* orthorhombic tridymite (silicon(IV) oxide) (C222_1), (1 1 0) surface plane, 13.1 Å thin film: r2SCAN+D3(BJ) electron affinity 4.64 eV [experiment: SiO2 (amorphous): electron affinity = 0.9 eV (300 K, approximate)]
* W-Pt-Ni compound WPtNi (Imm2), (1 0 0) surface plane, 5.4 Å thin film: MACE-MPA-0 (machine-learned potential) surface energy 2.54 J/m²
* Al3V3C4O4 (Pm): PBEsol density of states within about 0.4 eV of the Fermi level 0.329 states/eV per atom, spin polarisation near the Fermi level 55.42 %, largest spin moment on one atom 1.147 μB
* NaBa6Sc (P-6m2), neutral Na-on-Ba antisite (site 1 of 2), 24-atom cell, from the pure elements: PET-OMAD-S (machine-learned potential) formation energy 0.15 eV
* ordered Sn0.5Si0.25Ge0.25Se0.5S1.5, two-dimensional structure: PBE formation energy -0.31 eV per atom
* NiAs-type chromium monoantimonide(10-10) surface (P6_3/mmc), 13.7 Å thin film: LDA calculated band gap 0.00 eV [experiment: bulk CrSb (P63/mmc): band gap = 0 eV (a metal, no gap)]
* In2S2Se(1 0 0) surface (C2), 14.8 Å thin film: PBE mean distance to the nearest neighbour 2.571 Å, distance between the film's outermost nuclei 13.36 Å, shortest distance between two atoms 2.508 Å
* B6N3As2P (P31m): PET-OMat-S (machine-learned potential) bulk modulus 187 GPa
* Sn3Ge4Si5 (P3m1), neutral Ge antisite on the Sn site (Ge_{Sn}) (site 3 of 3), 36-atom supercell, referenced to the pure elements: PBE formation energy -0.32 eV
* Ni-Ru-Al compound NiRu3Al4 (Im-3m): PBEsol lattice constant a 5.901 Å
* K3NbSe4 (R3c): PET-OMat-S (machine-learned potential) elastic constant C44 7.54 GPa, highest zone-centre vibration of the computed cell 319.1 cm⁻¹, Poisson's ratio (Hill average) 0.270, longitudinal speed of sound in a polycrystal 2.772 km/s, transverse speed of sound in a polycrystal 1.556 km/s, elastic Debye temperature 159.2 K
* C (carbon) (Fd-3m), neutral interstitial H (H_{i}), 32 atoms/cell: PBE+D3(BJ) net spin moment of the cell 1 μB, largest spin moment on one atom 0.285 μB
* GeBiSbTe4 (R3m), two-dimensional structure, 1 layer thick: rev-vdW-DF2 (remark: doubtful) ionization potential 5.37 eV
* In2AlP2As (Cm): PBE formation energy -0.33 eV per atom
* ordered Hf1.5Ti0.5NbN3(1 0 0) surface (C2/m), 6.7 Å thin film: RPBE work function 1.96 eV
* ordered MgS0.5Se0.5 (P-4m2): mBJ calculated widest gap near the Fermi level 4.268 eV, calculated gap between filled and empty levels 4.268 eV
* O1-nickel(IV) oxide, two-dimensional structure, 3 ML: PBE+D2 calculated band gap 0.77 eV
* SnGe9Si2 (P3m1), neutral Ge antisite on the Si site (Ge_{Si}) (site 1 of 2), 36-atom supercell, referenced to the pure elements: PET-MAD-S 1.6 (machine-learned potential) formation energy -0.07 eV
* FeSe (iron monoselenide) (P4/nmm), Cl-on-Se substitution (Cl_{Se}), 25% Cl-doped: LDA (remark: doubtful: the cells may be in different spin or electronic states, so their differences needn't come from the stated change) density of states within about 0.4 eV of the Fermi level 0.834 states/eV per atom, spin polarisation near the Fermi level 11.77 %, net spin moment of the cell 9.413 μB, largest spin moment on one atom 2.233 μB
* ordered Sb2Se1.5Te1.5, two-dimensional structure: PBEsol (remark: doubtful) electron affinity 4.58 eV
* GeSi7 (R3): PBEsol density of states within about 0.4 eV of the Fermi level 0.121 states/eV per atom
* MnNbAs2 (manganese niobium arsenide), (10-10) slab, about 9 Å thick, with phosphorus in place of the outermost arsenic: PBEsol work function 4.79 eV
* ordered GaP0.8As0.2 (R3m): MACE-MPA-0 (machine-learned potential) lowest optical phonon at the zone centre (negative if imaginary) 51.40 cm⁻¹
* WNbSeSTe2 (P3m1): optB88-vdW (remark: doubtful: the average over energy may be far from the value at the Fermi level itself, and can even change the other way) density of states within about 0.4 eV of the Fermi level 0.456 states/eV per atom